| crystal | symmetry | case | theory | remark | result | experiment |
|---|---|---|---|---|---|---|
| Hg7SeSTe5 | Cm | +1.5% biaxial strain in the (001) plane | SCAN | - | elastic strain energy 3.321 meV atom⁻¹; mean in-plane stress σ∥ (positive = tensile) 1.081 GPa | - |
| intermetallic FePt2Au | P4/mmm, tetragonal | on the lattice of FePt2Ni | DFT-PBEsol | - | net magnetization 0.94 μ_B/atom | - |
| Ga2AlAs2Sb | P3m1, trigonal | - | DFT-PBEsol | - | elastic stiffness coefficient c44 32.10 GPa; Poisson's ratio νH in the Hill approximation 0.262; Vickers hardness HV from an empirical formula 5.345 GPa; polycrystalline P-wave velocity 4.726 km s⁻¹; transverse elastic wave velocity in the polycrystal 2.684 km s⁻¹; Debye characteristic temperature from elastic data 305.2 K | - |
| cubic TiS2 | Fd-3m, cubic | +2.25% biaxial strain in the (001) plane, other dimensions held | DFT-PBE | - | lowest zone-center optical phonon frequency (negative if imaginary) -110.4 1/cm | - |
| intermetallic TaMo3 | R-3m, rhombohedral | - | DFT-PBEsol | - | density of states N(E) averaged over approximately EF ± 0.2 eV 0.455 states/eV per atom; ⟨vF⟩ 7.539 10⁵ m/s | - |
| CuBiS2 (copper bismuth sulfide) | Pnma, orthorhombic | -1.5% uniaxial strain along [100] | DFT-PBE | - | d_max from Bi to its first coordination shell 2.694 Å; mean transverse normal strain 0.399 % | - |
| Fe2P-type BaCl2 | - | - | r²SCAN+rVV10 | doubtful: it includes the strain energy of another functional's geometry | relative energy E_rel (reference: Pnma structure) 1.60 meV atom⁻¹ | - |
| Hf2WTi2C5 (hafnium tungsten titanium carbide) | R3m, rhombohedral | +2.25% uniaxial strain along [1-100] | DFT-PBE | - | density of states N(E) averaged over approximately EF ± 0.2 eV 0.241 states/eV per atom; elastic strain energy 7.919 meV atom⁻¹; uniaxial stress σ (positive in tension) 10.08 GPa | - |
| PbVO3 | P4mm | +0.8% biaxial strain in the (110) plane | PET-OMat-S (machine-learned potential) | - | cell volume per atom 14.8 Å³ per atom | unstrained PbVO3 (P4mm): volume = 13.49 Å³/atom (293 K, diffraction) |
| BiInTa2Se8 | P2 | - | optB88-vdW | - | enthalpy of formation -0.57 eV/atom | - |
| double perovskite Cs2AgInBr6 | Fm-3m, cubic | on the lattice of Cs2AgBiBr6 | DFT-PBEsol | doubtful: the gap is so narrow that the bands may be crossed or inverted | calculated direct band gap 0.092 eV | unstrained Cs2AgInBr6 (Fm-3m): optical gap = 2.36 eV (powder, diffuse reflectance) |
| WTiO4 (tungsten titanium oxide) | P-6m2, hexagonal | - | PBE+D3(BJ) | - | lowest zone-center optical phonon frequency (negative if imaginary) -230.3 1/cm | - |
| intermetallic CoCuAl5 | Cm, monoclinic | +0.5% biaxial strain in the (010) plane | EAM (force field) | - | cell volume per atom 15.3 Å³ per atom | - |
| Na4AgCl5 (sodium silver chloride) | Immm, orthorhombic | -1.5% uniaxial strain along [010], other dimensions held | DFT-PBE | - | elastic strain energy 1.130 meV atom⁻¹; uniaxial stress σ (positive in tension) -0.817 GPa | - |
| YSc2In2N5 (yttrium scandium indium nitride) | Imm2, orthorhombic | - | SevenNet-l3i5 (machine-learned potential) | - | bulk modulus B0 168 GPa | - |
| TlFePO4 | C2/c, monoclinic | - | PBE+U | - | enthalpy of formation -2.13 eV/atom | - |